Computed values

Formula; Space group; Functional; Result; expt.
LiAg2US4; P2/m, #10; DFT (r2SCAN); "electron density of states mass 3.9 m_e; effective density of conduction states at 300 K 1.9e+20 per cm³; distance to the next conduction band of its spin 0.04 eV; hole mass 0.55 m_e; hole density of states mass 0.69 m_e; effective density of valence states at 300 K 1.4e+19 per cm³"; -
SrSnO3; C2/c, #15; r2SCAN + SOC; r2SCAN gap with the coupling 3.02 eV; SrSnO3 (perovskite, Pnma): optical gap 4.06 eV
CsP3O8; P-3, #147; DFT (r2SCAN); "electron mass (in the ab plane) 0.60 m_e; electron mass (along c) 0.58 m_e"; -
CoSbO2Br; P21/m, #11; r2SCAN+U+rVV10 shifted to the HSE06 gap; "refractive index at long wavelengths 2.22; electronic permittivity 4.91; refractive index at 589 nm 2.30; birefringence at long wavelengths 0.146; birefringence at 589 nm 0.169; Abbe number 20"; -
Hf2MoCo3; P63/mmc, #194; DFT (r2SCAN); states at the Fermi level 0.58 per eV per atom; -
LiBaSbCl6; P312; r2SCAN+rVV10; mean electron mass 0.97 m_e; -
Ta6RhPt; Pm-3, #200; DFT (r2SCAN); "states at Fermi level with spin-orbit coupling 0.77 per eV per atom; cohesive energy with spin-orbit coupling 7.36 eV/atom"; -
Au4In2SnSb; Fmmm; DFT (r2SCAN); "reflectance (450 nm) 84 %; reflectance (550 nm) 83 %; reflectance (633 nm) 79 %; reflectance (650 nm) 78 %"; -
HfTa5Mn4; P4/mmm, #123; DFT (r2SCAN); volume 15.2 Å³/atom; -
Sc8MgHf2; C2/m, #12; DFT (r2SCAN); "quadrupole coupling size (Hf) 530 MHz; highest NQR line (Hf) 105 MHz"; -
Mn6Rh5Pt; Immm, #71; DFT (r2SCAN); volume 14.2 Å³/atom; -
TlCuSnCl6; P-31c, #163; r2SCAN+rVV10; volume 27.8 Å³/atom; -
Pr2(CN2)3; C2/m, #12; DFT (r2SCAN); "hole mass (at 3° from c) 0.88 m_e; hole mass (along b) 5.7 m_e; hole mass (at 3° from the normal to the bc plane) 20 m_e"; -
Mg2NiSn; P63/mmc, #194; DFT (r2SCAN); "colour CIELAB (L*) 79; colour CIELAB (a*) 2; colour CIELAB (b*) -5; colour CIELAB (C*) 6"; -
BaCo2(PO4)2; R-3; r2SCAN+U; electron mass (in the ab plane) 4.5 m_e; -
PaPuP2; R-3m; DFT (r2SCAN); field gradient Vzz (P) 0.00 ×10²¹ V/m²; -
CsTlSnCl4; I4mm; r2SCAN+rVV10; mean electron mass 0.40 m_e; -
La3Rh3Si2; Pnma, #62; DFT (r2SCAN); "states at the Fermi level per eV per atom of its element (La 5d) 0.69; states at the Fermi level per eV per atom of its element (La 4f) 0.072; states at the Fermi level per eV per atom of its element (Rh 4d) 0.32; states at the Fermi level per eV per atom of its element (Si 3p) 0.32"; -
OsOF4; P212121, #19; hybrid DFT (HSE06); computed band gap 2.51 eV; -
K2SnBi2; C2/m, #12; r2SCAN+rVV10; "nearest neighbours (Sn–Bi) 3.01 Å; nearest neighbours (K–Bi) 3.56 Å"; -
La8Co3Rh2; C2/m, #12; DFT (r2SCAN); "states at the Fermi level per eV per atom of its element (La 5d) 0.67; states at the Fermi level per eV per atom of its element (La 4f) 0.070; states at the Fermi level per eV per atom of its element (Co 3d) 0.26; states at the Fermi level per eV per atom of its element (Rh 4d) 0.16"; -
V10Ga6C; P-31m, #162; DFT (r2SCAN); "mean Bader charge (V) 0.83 e; mean Bader charge (Ga) -1.07 e; mean Bader charge (C) -1.88 e"; -
Mg4Ir2SnGe; P-6m2, #187; DFT (r2SCAN); "nearest neighbours (Ir–Ge) 2.55 Å; nearest neighbours (Ir–Sn) 2.55 Å; nearest neighbours (Mg–Ir) 2.82 Å"; -
Zr2TiIr2; Immm; DFT (r2SCAN); "unscreened plasma energy of free electrons 3.78 eV; least unscreened plasma energy over polarisations 3.69 eV; lowest plasmon 15.16 eV; sunlight absorbed by an opaque piece 42 %; daylight through a 10 nm film 19 %; width of hyperbolic range 0.00 eV"; -
Sr5CaMg6; Immm, #71; DFT (r2SCAN); "mean Bader basin volume (Sr) 25.5 Å³; mean Bader basin volume (Ca) 19.3 Å³; mean Bader basin volume (Mg) 47.5 Å³"; -
AgHgF4; I4/mcm, #140; DFT (r2SCAN); computed band gap 1.24 eV; -
CaAgF5; P-1, #2; DFT (r2SCAN); "field gradient Vzz (Ca) 1.89 ×10²¹ V/m²; field gradient's asymmetry (Ca) 0.57; quadrupole coupling size (Ca) 1.87 MHz; highest NQR line (Ca) 0.386 MHz"; -
Zr4C2ON; P2/m, #10; DFT (r2SCAN); volume 12.6 Å³/atom; -
La6IrGe2; P-62m, #189; DFT (r2SCAN); "interband ε2 (0.5 eV) 77; interband ε2 (0.75 eV) 62; interband ε2 (1 eV) 42; interband ε2 (1.25 eV) 27; interband ε2 (1.5 eV) 20; interband ε2 (2 eV) 16"; -
V3O3(PO4); R3m, #160; r2SCAN+U shifted to the HSE06 gap; "refractive index at long wavelengths 1.99; electronic permittivity 3.97; refractive index at 589 nm 2.09; birefringence at long wavelengths 0.053; birefringence at 589 nm 0.071; Abbe number 11"; -
CaMgP2O7; P-1; DFT (r2SCAN); "bulk over shear modulus 1.66; longitudinal sound speed 6.70 km/s; transverse sound speed 3.87 km/s; mean sound speed 4.30 km/s; Debye temperature 567 K; minimum lattice thermal conductivity 1.6 W/(m K)"; -
zircon ErVO4; -; DFT (r2SCAN); bulk modulus 150 GPa; bulk modulus 134 GPa (single crystal, single-crystal XRD in helium)